Calculated properties

crystal & space group & case & functional & result & observed \\
\hline
Ba$_3$N$_4$ & Immm, no. 71 & - & r2SCAN+rVV10, for the best-conducting or the mean polarisation & lowest plasmon energy (best-conducting or mean polarization) 2.68 eV & - \\
cubic magnesium silicide & - & - & a calculation of effective masses (r2SCAN on HSE06's structure, without spin-orbit coupling) & m$_h$* along the lightest direction 0.38 m_e; hole effective mass in the heaviest direction 0.38 m_e; energy separation to the next band at the valence band maximum 0.00 eV; smallest vertical gap to the next band up among states near the conduction band edge 0.28 eV; minimum energy spacing between the highest and second-highest valence bands near the band edge 0.00 eV; energy of the lowest opposite-spin conduction state above the conduction band minimum 0.00 eV & hole mass = 0.9 m_e (CaF2 type, single value for the two degenerate upper valence bands) \\
CsPd2Si2 & I4/mmm & - & DFT-r2SCAN & total magnetic moment per atom 0.00 μB per atom & - \\
NaBi$_2$InS$_4$ & Imma, no. 74 & - & r2SCAN+rVV10 & V/N 24.5 Å³ per atom & - \\
sodium tetrabromoaluminate & P2$_1$2$_1$2$_1$, no. 19 & - & DFT-HSE06 & calculated smallest direct band-gap energy E$_g$,dir 5.40 eV & - \\
lithium chlorite & C2/m, no. 12 & - & r2SCAN, of the electrons alone & birefringence magnitude 0.286; refractive index n 1.569 & - \\
hexagonal rhenium diboride & - & - & PBEsol, fully quasi-harmonic & mean linear thermal expansion coefficient at 300 K (full QHA, PBEsol) 3.9 ×10⁻⁶ K⁻¹ & linear thermal expansion coefficient = 4.8 10⁻⁶/K (along c, 300 K, high-temperature X-ray powder diffraction) \\
NaSnCl3 & R3c & - & r2SCAN+rVV10 & maximum thickness-extensional electromechanical coupling k_t² 37.3 %; largest e$_{33}$ over all crystal orientations 0.96 C/m2; maximum e$_{31}$,f 0.63 C/m2; maximum piezoelectric energy-harvesting FOM (e$_{31}$,f)²/(ε_0ε_r) 3.1 GPa; piezoelectric d coefficient for hydrostatic loading 60.1 pC/N; minimum principal converse piezoelectric coefficient d with the field along the polar axis 15.1 pC/N & - \\
LuSbTe & P4/nmm, no. 129 & - & DFT-PBEsol & room-temperature resistivity 20.5 μΩ-cm & - \\
rhombohedral chromium(III) sulfide & - & - & DFT-r2SCAN & conduction-band density of states effective mass 1.16 m_e; electron effective mass in the lightest direction 0.61 m_e; maximum directional electron effective mass 1.58 m_e; energy separation to the next conduction band at the CBM 0.00 eV; hole DOS mass 1.55 m_e; m$_h$* along the lightest direction 1.11 m_e & - \\
ThSiS & I4/mmm, no. 139 & - & DFT-r2SCAN & theoretical density 7.37 g/cm^3; decomposition energy ΔE$_d$ (compound minus competing phases) -32 meV/atom; energy of cohesion 6.02 eV per atom; N(E$_F$) 0.16 per eV per atom & ThSiS (tetragonal, P4/nmm): density = 7.42 g/cm³ (powder, calculated from X-ray cell) \\
Cs$_2$SnH$_2$F$_4$ & C2/m, no. 12 & - & r2SCAN+rVV10 & ¹¹⁹Sn quadrupole splitting 4.72 mm/s & - \\
BiGeAsO$_6$ & P312, no. 149 & - & HSE06 with spin-orbit coupling & calculated energy band gap 3.28 eV & - \\
K$_3$CoO$_4$ & I$\bar{4}$2m, no. 121 & - & r2SCAN+U & E$_f$ -1.29 eV per atom & - \\
LaMg$_2$Ga$_2$ & I4/mmm, no. 139 & - & DFT-r2SCAN & E$_f$ -0.52 eV per atom & - \\
SbAsP$_2$ & Cm, no. 8 & - & DFT-HSE06 & calculated energy band gap 0.59 eV & - \\
Li2CoIn & I-4m2 & - & DFT-r2SCAN & maximum local magnetic moment 1.88 Bohr magnetons; μ_0M_s 0.00 T; spin polarization ratio at the Fermi energy (absolute value) 0.0 %; FM stabilisation energy against the most favourable competing order -40 meV per magnetic atom & - \\
AgGaSiTe$_4$ & I$\bar{4}$, no. 82 & - & an optimally tuned hybrid with spin-orbit coupling & calculated energy band gap 1.75 eV & - \\
TiSb$_2$O$_5$ & C2/c, no. 15 & - & DFT-r2SCAN & theoretical density 5.19 g/cm^3; energy of cohesion 5.06 eV per atom & - \\
SnIr$_2$AsSe$_2$ & Pm, no. 6 & element: Sn & a learned potential, harmonic, on a structure that the potential relaxed and DFT didn't & lowest Γ-point optical phonon frequency from a machine-learned potential (negative if imaginary) 101 cm⁻¹; highest Γ-point phonon frequency without LO-TO splitting (machine-learning potential) 283 cm⁻¹; MLIP-predicted frequency of the softest cell-doubling mode (negative for an unstable mode) -106 cm⁻¹; imaginary soft-mode frequency from an ML potential (most negative value, 0 if none) -106 cm⁻¹; phonon ω$_{max}$ (MLIP) 286 cm⁻¹ & - \\
LiHgSI & Pna2$_1$, no. 33 & - & DFT-HSE06 & calculated energy band gap 3.49 eV & - \\
YSc$_3$Ge$_2$C & I4mm, no. 107 & - & DFT-r2SCAN & V/N 19.9 Å³ per atom & - \\
CsCuO & Cmcm, no. 63 & - & r2SCAN, averaged at 300 K & average effective mass of holes 0.995 m_e & - \\
Ga3Si5P2 & Pmma & no spin & DFT-r2SCAN & E$_f$ -0.17 eV per atom & - \\
magnesium phosphide & P$\bar{3}$m1, no. 164 & - & DFT-r2SCAN & E$_f$ -0.79 eV per atom & Mg3P2 (Ia-3): formation enthalpy = -464 kJ/mol, or -0.962 eV/atom (298 K) \\
lead(II) oxide & Pbcm, no. 57 & - & DFT-r2SCAN & hole effective mass in the heaviest direction 7.859 m_e; energy separation to the next band at the valence band maximum 0.21 eV & - \\
Ba$_2$(O$_2$)F$_2$ & C2/m, no. 12 & - & DFT-HSE06 & calculated energy band gap 5.03 eV & - \\
Ba$_3$Ti$_2$GeO$_9$ & Cm, no. 8 & - & DFT-r2SCAN & total magnetic moment per atom 0.00 μB per atom & - \\
palladium monotelluride & R$\bar{3}$m, no. 166 & - & DFT-r2SCAN & e-ph-limited resistivity at 300 K, minimised over current direction 16.52 μΩ-cm; resistivity anisotropy ρ$_{max}$/ρ$_{min}$ 2.07; phonon contribution to the resistivity at 77 K (Ziman formula, r2SCAN meta-GGA) 4.35 μΩ-cm; temperature coefficient of the phonon-limited resistivity at 300 K in r2SCAN 0.343 % per K; τ$_{Drude}$ (300 K, r2SCAN) 6.8 fs; plasma energy ħω_p (r2SCAN) 5.99 eV & - \\
Na3ReO2N2 & Fmm2 & - & r2SCAN+rVV10 & theoretical density 4.14 g/cm^3; decomposition energy ΔE$_d$ (compound minus competing phases) -12 meV/atom; energy of cohesion 4.52 eV per atom & - \\
ZnAl$_3$HfN$_5$ & P3m1, no. 156 & - & DFT-r2SCAN & theoretical density 5.92 g/cm^3; decomposition energy ΔE$_d$ (compound minus competing phases) 16 meV/atom; energy of cohesion 5.69 eV per atom & - \\
SrHg$_3$ & P6$_3$/mmc, no. 194 & - & DFT-r2SCAN & E$_f$ -0.47 eV per atom & - \\